1. Sb2Ga3As5 (Cm): GGA-PBE (remark: doubtful: the cells may differ in a second way, such as a distortion that only some of them made, so their differences needn't come from the stated change) volume 26.0 Å³/atom
2. rhombohedral HgCdSSe (R3m), uniaxial strain ∥ [0001]: -1%: GGA-PBE volume 28.2 Å³/atom
3. hexagonal BAs (P63/mmc): rev-vdW-DF2 volume 18.2 Å³/atom [experiment: BAs (F-43m): volume = 13.63 Å³/atom (diffraction)]
4. LaPbAlTiO6 (F-43m), +3% uniaxial strain along [001]: MACE-MPA-0+D3(BJ) (machine-learned potential) volume 11.7 Å³/atom